How well do first-principles methods describe AuOCl (R-3)?

### Lattice constant a
| source | value | notes |
|---|---|---|
| HSE06 | 13.73 Å | calculated |
| lab | 13.624 Å | diffraction |

### Lattice constant c
| source | value | notes |
|---|---|---|
| HSE06 | 6.483 Å | calculated |
| lab | 6.376 Å | diffraction |

### Volume
| source | value | notes |
|---|---|---|
| PBE | 20.34 Å³/atom | calculated |
| HSE06+D3 | 18.78 Å³/atom | calculated |
| r2SCAN+rVV10 | 18.99 Å³/atom | calculated |
| r2SCAN | 19.42 Å³/atom | calculated |
| lab | 18.98 Å³/atom | diffraction |